Formula & Symmetry & System & Method & Volume [Å^3/atom] & experiment \\
\hline
Ba2NiMoSe6 & Fm-3m & at 6 GPa & PBEsol & 22.2 & - \\
alpha-SnCN₂H₅I₃ & Amm2 & +3% uniaxial strain along [010] & LDA & 19.6 & unstrained SnCN2H5I3 (Amm2): volume 21.13 Å³/atom (340 K, diffraction) \\
CaMn₂PAs & P3m1 & at 8 GPa & PBE & 17.6 & - \\
In₃GaTe₂Se₂ & Cm & -1% uniaxial strain along [100] & PBE+D3(BJ) & 30.8 & - \\